Calculated properties

crystal, symmetry, system, theory, result, measured
HfV3Si8, Amm2, -1.5% uniaxial strain along [001], rSCAN, average volume per atom 13.7 Å³/atom, -
S4 Ti1 Zr1, #164, +3% biaxial strain in the (0001) plane, PBE+D3(BJ), lattice parameter a 3.613 angstrom; unit-cell edge length c 11.06 angstrom; calculated density 3.551 g/cm^3; mean NN distance 2.510 angstrom; d_min(Zr–first shell) 2.551 angstrom; longest center-to-vertex distance in the Zr coordination polyhedron 2.551 angstrom, -
GaAl2B2N5, R3m, R3m order with 12% unlike pairs, PBEsol, energy difference ΔE with respect to the R3m arrangement having 25% dissimilar-atom pairs -4.913 meV atom⁻¹, -
titanium oxydifluoride (TiOF2), #123, at 3 GPa, HSE06, theoretical bandgap energy 3.84 eV, "TiOF2 (cubic, Pm-3m) at ambient pressure: band gap 2.97 eV (powder, UV-Vis diffuse reflectance)"